DFT results

* CeMo2CSi2 (P4/mmm), +1.5% biaxial strain in the (110) plane: DFT-PBEsol lattice parameter a 4.190 Å, cell length c 5.377 Å, crystallographic density D_x 7.043 g cm⁻³, average nearest-neighbor distance 2.284 Å, shortest Mo–neighbor distance in the first coordination shell 2.095 Å, longest Mo–neighbour distance in the first coordination sphere 2.095 Å; vs experiment: unstrained CeMo2CSi2 (tetragonal CeCr2Si2C-type, P4/mmm): a = 4.213, c = 5.376 Å
* ordered GaSe0.75S0.25 (Pm, #6): SevenNet-l3i5+D3(BJ) (machine-learned potential) incompressibility 34 GPa
* In2GaAlS6 (R3): PBE+D3(BJ) reciprocal of the direction-averaged inverse hole effective mass 0.678 m_0
* Sc6TiTe2 (P-62m): MACE-MPA-0 (machine-learned potential) E_f -0.52 eV per atom